DFT results

Compound & Space group & Case & Functional & Computed lowest direct band-gap energy E$_{dir}$ [eV] & expt. \\
\hline
monoclinic hafnium oxide & P2$_1$/c, no. 14 & (010)-oriented surface, 10.4 Å thick & DFT (r2SCAN) & 2.256 & bulk HfO2 (monoclinic, P21/c): smallest direct gap 5.61 eV (powder, 300 K, diffuse reflectance) \\